| Crystal | Symmetry | System | Functional | Remark | Result | experimental value |
|---|---|---|---|---|---|---|
| RbFeF6 | R-3m | spins parallel | r²SCANh | - | maximum local spin moment 2.674 Bohr magnetons | - |
| EuRh2 | Fd-3m | -3.6% biaxial strain in the (001) plane | r2SCAN | - | volume 17.7 Å3/atom | unstrained EuRh2 (Fd-3m): volume = 17.73 Å³/atom (diffraction) |
| MnFeNi4Ga2 | P4/mmm | +3% uniaxial strain along [001] | r2SCAN | - | volume 11.9 Å3/atom | - |
| cubic SrVO3 | Pm-3m | - | PBEsol | - | DOS near E_F (about ±0.2 eV) 0.321 states/eV per atom; electron spin polarization in an energy window around E_F 10.67 % | - |
| Pt2Ge | P63/mmc | - | HSE06 | doubtful: it includes the strain energy of another functional's geometry | E_form -0.38 eV per atom | - |
| C4H12F4O2S2Pb2 | P-1 | at 4.5 GPa | LDA | - | directionally averaged hole effective mass (harmonic mean) 3.211 m_e | - |
| NiTi | P-3 | +1% biaxial strain in the (0001) plane | HSE06 | - | DOS near E_F (about ±0.4 eV) 0.682 states/eV per atom | - |
| LiHTe | Pmc21 | - | HSE06@PBE | - | calculated lowest direct bandgap 2.740 eV | - |